[WC] HgZnCd2Te4 [Cm]: me* = 0.03 m_e
[AM05] ZrSnGeSiO8 [Pm], N substituting for O (next to 2 Ge and 1 Sn), 12.5% N: total spin moment ms of the cell = 1 Bohr magnetons, maximum local spin moment = 0.424 Bohr magnetons
[GFN1-xTB (tight binding)] B4PN3 [P-43m]: volume = 7.4 Å³/atom
[PBEsol+D3] Zn4MgS5 [I-4], (100) surface, d_slab = 4.3 Å: valence band maximum below the vacuum level = 6.36 eV
[DFT (LDA)] B2 HgLa, (110) surface, d_slab = 11.1 Å: calculated VBM–CBM gap = 0.00 eV
[DFT-PBE] Pt2ZnNi3 [C2/m] (remark: doubtful: the cell and its end members may not have kept one structure): E_mix (ref. NiZn and NiPt, both P4/mmm) = -30.25 meV per atom
[DFT-PBE] ZnMg3O4 [R-3m], Zn-site Al, with 16.7% aluminum: unit-cell edge length a = 3.024 angstrom, cell parameter along the c axis = 59.30 angstrom, average distance from the dopant site to its 6 nearest neighbors = 1.978 angstrom, change in cell volume per atom = 0.499 %
[DFT-PBE] Bi2O2Se [I4/mmm], Se-site Sb, 1-in-5 replacement: unit-cell edge length a = 3.936 angstrom, cell parameter along the c axis = 12.65 angstrom, average distance from the dopant site to its 20 nearest neighbors = 3.619 angstrom, change in cell volume per atom = 2.449 %
[DFT-PBE] AlNb2C MAX phase [P63/mmc], C-site B, 1-in-8 replacement (remark: doubtful: it includes the strain energy of another functional's geometry): substitution energy E_sub = 0.29 eV
[DFT (LDA)] Sb2SeTe2 [Pm], sheet, 3 layers (remark: doubtful): electron affinity (EA) = 5.05 eV
[r2SCAN+rVV10] HT-clinoenstatite MgSiO3, (001) surface, d_slab = 9.8 Å: electron affinity (EA) = 2.74 eV
[SevenNet-0 (machine-learned potential)] TiZrHfN3 [C2], N-site C (site 3 of 3), 1-in-15 replacement: substitution energy E_sub = 1.41 eV
[DFT (r2SCAN)] rhombohedral FeBiO3, neutral vacant Fe site, 30 atoms/cell (remark: doubtful: the moment doesn't fit the electron count, so bands are partly filled on this k-mesh): calculated maximum gap around the Fermi energy = 0.536 eV, calculated energy separation between the highest filled and lowest empty states = 0.000 eV
[DFT-PBEsol] L12 TiCo3 [Pm-3m], (111) surface, 4.1 Å film (remark: doubtful): average DOS within approximately ±0.2 eV of the Fermi level = 1.217 states/eV per atom, spin polarization ratio near the Fermi energy = -48.06 %, maximum local spin moment = 1.187 Bohr magnetons
[MACE-MPA-0 (machine-learned potential)] GeSb2SeTe3, neutral Ge-on-Te antisite (next to 3 Ge and 3 Sb) in a sheet, 28-atom supercell, elemental reference states: formation energy = 0.92 eV
[DFT (r2SCAN)] Mo [Im-3m], (110) surface, d_slab = 11.2 Å: vacuum work function = 4.49 eV [experiment: work function = 4.95 eV ((110) face)]
[DFT-PBE] SnPbS2 [R-3m], (10-10) surface, d_slab = 4.8 Å: electron affinity (EA) = 3.85 eV
[GFN1-xTB (tight binding)] Sn2SiGe [Imm2]: shear modulus (VRH average) = 21.80 GPa, VRH Young's modulus = 58.84 GPa, maximum phonon frequency at Γ (simulation cell) = 370.1 cm⁻¹, E_mix (ref. SnGe and SnSi, both Imm2) = -54.70 meV per atom, Poisson's ratio (Hill) = 0.349, Vickers hardness (empirical model) = 3.292 GPa
[DFT (LDA)] wurtzite GaSb [P63mc], (11-20) surface, 6.4 Å film: calculated smallest direct gap = 0.856 eV [experiment: GaSb (P63mc): band gap = 0.84 eV (nanostructure, monochromated valence EELS onset)]
[DFT (LDA)] Zn3SiGe2S9, ultrathin sheet: heat of formation = -0.51 eV per atom
[DFT-PBEsol] PtCoSi2 [Pmn21], (100) surface, d_slab = 8.6 Å: surface energy γ = 2.23 J m⁻²
[DFT-PBE] Fe3Re [P63/mmc], (0001) surface, d_slab = 10.0 Å (remark: doubtful: it includes the strain energy of another functional's geometry): surface energy γ = 2.95 J m⁻²
[SevenNet-0 (machine-learned potential)] CdZn2S2Se [Imm2], (100) surface, 4.0 Å film: surface energy γ = 0.27 J m⁻²
[DFT-PBEsol] Al3Zr [C2/m]: average DOS within approximately ±0.4 eV of the Fermi level = 0.262 states/eV per atom
[DFT-PBEsol] Mg4SiGe [P4/mmm], Mg-site Bi, 1-in-16 replacement (remark: doubtful: it includes the strain energy of another functional's geometry): substitution energy E_sub = 1.55 eV
[DFT-PBE] NbTa3Ga4O16 [I-42m] (remark: doubtful: it includes the strain energy of another functional's geometry): E_mix (ref. GaNbO4 and GaTaO4, both I-4m2) = 0.250 meV per atom
[PET-OMat-S (machine-learned potential)] Al2B3P5 [Cm], (010) surface, d_slab = 6.8 Å: surface energy γ = 1.00 J m⁻²
[DFT (LDA)] BaSi2 [P6/mmm], (11-20) surface, 6.1 Å film: surface energy γ = 0.69 J m⁻²
[DFT (LDA)] Cu2SnS3 [Cc], (010) surface, 11.4 Å film: valence band maximum below the vacuum level = 5.09 eV [experiment: Cu2SnS3 (Cc): ionisation energy = 5.18 eV (powder, photoemission yield spectroscopy)]
[DFT (LDA)] Ga2SbAs [P4mm], sheet, 2 layers: calculated VBM–CBM gap = 0.00 eV [experiment: bulk GaAs0.5Sb0.5 (alloy, F-43m): band gap = 0.81 eV]
[PBEsol0] GeSi5 [P2/m]: calculated VBM–CBM gap = 1.73 eV
[DFT-PBEsol] MoHfN2 [P-6m2], (11-20) surface, d_slab = 7.3 Å: surface energy γ = 2.44 J m⁻²